First-principles data

According to PET-OMat-S (machine-learned potential), wurtzite SiGe has a V/N of 22 Å^3/atom. According to PET-OMat-S (machine-learned potential), MnCu$_{7}$Sb$_{4}$ (space group Amm2, orthorhombic) has a formation energy per atom of 0.0 eV atom⁻¹. According to LDA, 2H-SnS2 (space group P-3m1) has a calculated smallest direct gap of 1.471 eV. In experiments on it, the smallest direct gap is 2.88 eV (CdI2 type (C6), direct transition, optical absorption). According to MACE-MPA-0 (machine-learned potential), NbC (space group P3m1, trigonal) (remark: doubtful: it relaxed to a cell whose proportions differ from the given one's by over 8%) has a V/N of 13 Å^3/atom. When NbC (Fm-3m) is measured, the volume is 11.16 Å³/atom (diffraction). At the r²SCAN level, Hg$_{3}$SnSe$_{2}$Te$_{2}$ (space group Pmmm, orthorhombic) shows a V/N of 27 Å^3/atom. According to PBE, Tl$_{2}$LiInCl$_{6}$ (space group P$\bar{3}$m1, trigonal) has an a-axis length of 7.227 angstrom, a lattice parameter c of 6.371 angstrom, a ρ$_{calc}$ of 4.283 g/cm3, a nearest-neighbor distance averaged over all atoms of 2.707 angstrom, a shortest In–neighbor distance in the first coordination shell of 2.540 angstrom and a longest center-to-vertex distance in the In coordination polyhedron of 2.540 angstrom. According to r²SCAN, InGa3N4 (space group P3m1) has a harmonic average of the effective mass of holes over crystal directions of 0.469 m_0. At the PBEsol level, elpasolite Cs₂NaSbCl₆ shows an a-axis length of 10.72 angstrom, a ρ$_{calc}$ of 3.364 g/cm3 and a nearest-neighbor distance averaged over all atoms of 2.873 angstrom. In the lab, it shows a = 10.77 Å (cubic, powder X-ray diffraction).